{"formula": "F4NaTl", "sg": "P3_121", "xc": "HSE06", "theoretical band gap [eV]": 4.2}
{"formula": "Cu2Se3Ti", "sg": "P2_1/m", "xc": "HSE06", "theoretical band gap [eV]": 0.9}
{"formula": "AgMnO3", "sg": "Cmmm", "xc": "HSE06", "theoretical band gap [eV]": 0.0}
{"formula": "NaEuHgSb", "sg": "F-43m", "xc": "HSE06", "theoretical band gap [eV]": 0.8}
{"formula": "F4InTl", "sg": "C2/c", "xc": "HSE06", "theoretical band gap [eV]": 4.0}
{"formula": "spinel CdEr2S4", "xc": "HSE06", "remark": "4f levels left out", "theoretical band gap [eV]": 2.1, "measured": "optical gap = 1.8 eV (spinel, approximate, optical absorption)"}
{"formula": "Br6CdKSc", "sg": "P-31c", "xc": "HSE06", "theoretical band gap [eV]": 4.3}
{"formula": "B2MgO6Sr2", "sg": "C2/m", "xc": "HSE06", "theoretical band gap [eV]": 6.5, "measured": "optical gap = 7.21 eV (single crystal, UV cut-off edge in transmission)"}
{"formula": "Cu3O2", "sg": "R-3m", "xc": "HSE06", "theoretical band gap [eV]": 0.0}
{"formula": "HfP5Sc4", "sg": "Immm", "xc": "r2SCAN", "theoretical band gap [eV]": 0.0}
{"formula": "Mn2O16P5", "sg": "P2/c", "xc": "HSE06", "theoretical band gap [eV]": 0.3}
{"formula": "ordered Mg0.25Hg0.75Te", "sg": "I-42m", "xc": "HSE06", "theoretical band gap [eV]": 0.8}